- HfTiO4 (P4/mmm): PBEsol+U volume per atom 10.0 Å³ per atom
- IrNi5Cu2Al8 (Cmmm), +1.2% uniaxial strain along [100]: DFT (PBEsol) volume per atom 12.3 Å³ per atom
- HfMoCN (R3m, #160): DFT (PBE) volume per atom 11.2 Å³ per atom
- tetragonal lead titanium oxide (P4mm, #99), -3.6% (110) biaxial strain: DFT (r2SCAN) volume per atom 12.5 Å³ per atom; vs observed: unstrained PbTiO3 (P4mm): volume = 12.66 Å³/atom (90 K, diffraction)
- Nb3Ru2Al7 (Fmmm): DFT (r2SCAN) volume per atom 15.4 Å³ per atom
- Ga4Sb3Bi (P-4m2, #115): PET-OMAD-S (machine-learned potential) volume per atom 29.3 Å³ per atom
- MgMnF4 (Cmmm): PET-OMat-S (machine-learned potential) volume per atom 12.6 Å³ per atom
- B3 titanium mononitride: GFN1-xTB (tight binding) volume per atom 10.5 Å³ per atom; vs observed: TiN (Fm-3m): volume = 9.51 Å³/atom (diffraction)
- VPtTe4 (P2/m, #10): DFT (PBEsol) volume per atom 24.9 Å³ per atom
- fcc platinum, -0.5% (001) biaxial strain: MEAM (force field) volume per atom 15.0 Å³ per atom; vs observed: unstrained Pt (Fm-3m): volume = 15.08 Å³/atom (diffraction)
- Zn7SSe6 (Imm2, #44), uniaxial [100] strain of +2.4%: Stillinger-Weber (force field) volume per atom 22.6 Å³ per atom
- CsCl-type LiHg (Pm-3m, #221): rVV10 volume per atom 19.1 Å³ per atom; vs observed: volume = 17.76 Å³/atom (diffraction)
- CaHBr (P63/mmc): WC volume per atom 18.4 Å³ per atom; vs observed: CaHBr (P4/nmm): volume = 19.62 Å³/atom (diffraction)
- ordered Hf0.5Zr0.5O2 (P-4m2, #115): SCAN volume per atom 11.1 Å³ per atom
- Hg3Sn2Se2Te3 (I4mm, #107), pressure: 2 GPa: PET-OMat-S (machine-learned potential) volume per atom 27.8 Å³ per atom
- Bi5Sb3 (R3m): r2SCAN+D4 volume per atom 34.2 Å³ per atom
- rock salt lead(II) selenide (Fm-3m, #225), pressure: 4 GPa: vdW-DF2 volume per atom 30.7 Å³ per atom; vs observed: PbSe (Fm-3m) at ambient pressure: volume = 28.71 Å³/atom (diffraction)
- Zr3GeO8 (I-42m): MACE-MPA-0 (machine-learned potential) volume per atom 11.4 Å³ per atom; vs observed: volume = 10.91 Å³/atom (diffraction)
- ordered PtGe0.5Si0.5 (Pmc21, #26), +2% (001) biaxial strain: DFT (PBEsol) volume per atom 15.9 Å³ per atom
- Ga5Al2N7 (R-3m): DFT (PBE) volume per atom 9.4 Å³ per atom
- protactinium mononitride (PaN) (P63mc, #186): DFT (PBEsol) volume per atom 17.8 Å³ per atom
- HfTiNbVN4 (P2/m): PET-OMat-S (machine-learned potential) volume per atom 10.4 Å³ per atom
- Mn6Zn2BN (P4/mmm, #123): MACE-MPA-0 (machine-learned potential) volume per atom 11.5 Å³ per atom
- Ta3PtSi4 (Pm, #6): DFT (PBEsol) volume per atom 15.1 Å³ per atom